First-principles data

When InFeF6 (P-1) is calculated with HSE06, the net magnetic moment is 0.00 μB/atom. We ran HSE06 on B11 TiAu and found that its density of states within about 0.2 eV of the Fermi level is 0.401 states/eV per atom and its mean Fermi velocity is 5.574 10⁵ m/s. We ran PET-MAD-S 1.6 (machine-learned potential) on zinc aluminum telluride (Fd-3m) and found that its volume is 27.5 Å³/atom. We ran LDA on MgZrRuCu (P4mm) (remark: doubtful) and found that its density of states within about 0.2 eV of the Fermi level is 0.709 states/eV per atom and its mean Fermi velocity is 3.078 10⁵ m/s. We ran PBEsol on Ru2CuZn (P4mm) and found that its elastic Debye temperature is 450.1 K. When ZrTi2CdIn2 (I4/mmm) (keeping the ZrTi2ZnIn2 lattice) is calculated with PBEsol, the lowest optical phonon at the zone centre (negative if imaginary) is 85.03 cm⁻¹. When zinc-blende InSb (F-43m) is calculated with r2SCAN (remark: without LO-TO splitting), the highest zone-center phonon frequency is 174 cm-1. Experiment gives it a highest zone-centre phonon of 179.6 cm⁻¹ (zincblende, 300 K, polarized micro-Raman). When Na2SiGeH6 (Pm) is calculated with PBEsol+D3, the formation energy is -0.08 eV/atom. We ran TM on Ta4FeCo (I422) and found that its density of states within about 0.2 eV of the Fermi level is 0.991 states/eV per atom. When ordered In0.6Ga0.4P0.6As0.4 (Imm2) is calculated with r2SCANh, the calculated smallest direct gap is 1.303 eV. When Nb2Pd2LiAg (Amm2) is calculated with WC, the density of states within about 0.2 eV of the Fermi level is 0.777 states/eV per atom. We ran PBEsol on B4P2AsSb (P-4m2) ([001] axis strained uniaxially by -4.5%) and found that its volume is 13.2 Å³/atom. When antifluorite lithium telluride (-0.5% isotropic strain within the (001) plane) is calculated with rev-vdW-DF2, the volume is 22.6 Å³/atom. Experimentally, unstrained Li2Te (Fm-3m) has a volume of 22.93 Å³/atom (diffraction). We ran r2SCAN+rVV10 on ordered Sn0.5Ge0.5S0.25Se0.75 (R3m) ([11-20] axis strained uniaxially by +1.5%) and found that its energy relative to the unstrained cell is 0.962 meV/atom and its uniaxial stress, positive in tension is 0.868 GPa. When Sn3SeS5 (P3m1) is calculated with r2SCAN+D3(BJ), the density is 4.666 g/cm³, the mean distance to the nearest neighbour is 2.588 Å, the lattice constant a is 3.687 Å, the lattice constant c is 18.00 Å and the mean distance from the Sn site to its 6 nearest neighbours is 2.593 Å. We ran HSE06 on Sc2PC (R-3m) (on the lattice of Sc2PO) and found that its calculated band gap is 0.00 eV. We ran PBEsol on InMnGaF6 (P312) (-1.5% isotropic strain within the (0001) plane) (remark: doubtful: two programs disagree under PBEsol) and found that its calculated band gap is 2.07 eV. We ran evGW0@r2SCAN on 2H-silicon carbide ([1-100] axis strained uniaxially by +2.4%) and found that its calculated band gap is 3.26 eV. As measured, unstrained SiC (2H, P63mc) has a band gap of 3.2 eV. When Si3C (Imm2) (-3% isotropic strain within the (001) plane) is calculated with Tersoff (force field), the energy relative to the unstrained cell is 25.53 meV/atom and the mean in-plane stress, positive in tension is -9.614 GPa. When MnNi7 (Fm-3m) is calculated with MEAM (force field), the longitudinal speed of sound in a polycrystal is 5.776 km/s, the transverse speed of sound in a polycrystal is 3.056 km/s and the elastic Debye temperature is 455.9 K. We ran r2SCAN on TaAgPtPd (I-4m2) and found that its resistivity times mean free path, ρλ (in the basal plane) is 8.959 10⁻¹⁶ Ω m² and its resistivity times mean free path, ρλ (along c) is 36.66 10⁻¹⁶ Ω m². When BaCo2F6 (P-31m) is calculated with HSE06 (remark: without LO-TO splitting), the highest zone-center phonon frequency is 441 cm-1. We ran optB88-vdW on Nb3Ru6In2Ga (Immm) and found that its calculated band gap is 0.00 eV. We ran r2SCAN on Y2NiPtC (P4/mmm) and found that its resistivity from phonons at 300 K (in the basal plane) is 36.77 μΩ cm, its resistivity from phonons at 300 K (along c) is 14.63 μΩ cm, its electron-phonon coupling constant λ is 0.409 and its electrons' mean free path at 300 K is 6.802 nm. When ordered TiSi0.5Ge0.5 (Cmmm) is calculated with HSE06 (remark: doubtful: it includes the strain energy of another functional's geometry), the formation energy is -0.54 eV/atom. When niobia (Fdd2) is calculated with PBEsol, the mean distance to the nearest neighbour is 1.794 Å, the lattice constant b is 21.77 Å and the mean distance from the Nb site to its 4 nearest neighbours is 1.856 Å. When B4CO4 (I-4) is calculated with PET-OMAD-S (machine-learned potential), the lowest optical phonon at the zone centre (negative if imaginary) is 463.0 cm⁻¹, the mean lattice thermal conductivity at 300 K is 129.0 W/(m K), the lattice thermal conductivity across the c axis at 300 K is 134.9 W/(m K), the lattice thermal conductivity along the c axis at 300 K is 117.2 W/(m K) and the mean lattice thermal conductivity at 300 K with a single isotope of each element is 136.6 W/(m K). We ran r2SCAN+rVV10 on SnBi4S7 (P-3m1) ([11-20] axis strained uniaxially by -2.4%) and found that its lattice constant a is 4.023 Å, its lattice constant c is 22.27 Å, its density is 6.372 g/cm³, its mean distance to the nearest neighbour is 2.771 Å, its shortest distance from S to its first shell of neighbours is 2.708 Å and its longest distance from S to its first shell of neighbours is 2.986 Å. When RbMg4Sb3 (P4/mmm) is calculated with PBEsol, the volume is 30.4 Å³/atom. We ran HSE06 on Na2LaBiS4 (P2/m) (remark: doubtful) and found that its mean electron effective mass is 0.38 m_e. We ran r2SCAN on yttrium orthoaluminate (P63cm) and found that its highest zone-centre vibration of the computed cell is 862.0 cm⁻¹. When HfRh3B (Pm-3m) is calculated with HSE06, the formation energy is -1.01 eV/atom.